{"formula": "SrAg2Te2", "sg": "P-3m1, trigonal", "xc": "r2SCANh", "calculated band-gap energy [eV]": 1.9}
{"formula": "ordered Si0.1Ge0.9", "sg": "Cm, monoclinic", "xc": "DFT-HSE06", "calculated band-gap energy [eV]": 0.9}
{"formula": "Zn2PN3", "sg": "Cmc21, orthorhombic", "case": "+1% uniaxial strain along [100]", "xc": "DFT (LDA)", "calculated band-gap energy [eV]": 3.2, "experimental value": "unstrained Zn2PN3 (Cmc21): band gap = 3.7 eV (powder, diffuse reflectance)"}
{"formula": "ZrTaO4F", "sg": "P2221", "xc": "DFT-HSE06", "calculated band-gap energy [eV]": 4.8}
{"formula": "Cs2Cd2SnTe4", "sg": "C2/m, monoclinic", "case": "-1% uniaxial strain along [100]", "xc": "DFT-r2SCAN", "calculated band-gap energy [eV]": 1.2}
{"formula": "AgCuO2", "sg": "Pmmm, orthorhombic", "xc": "vdW-DF-C09", "calculated band-gap energy [eV]": 0.0}
{"formula": "beta-Li3Sb", "xc": "HSE06@PBE", "calculated band-gap energy [eV]": 1.2, "experimental value": "band gap = 1.25 eV (β)"}
{"formula": "Ru3CuAl2", "sg": "P4/mmm, tetragonal", "xc": "optB86b-vdW", "calculated band-gap energy [eV]": 0.0}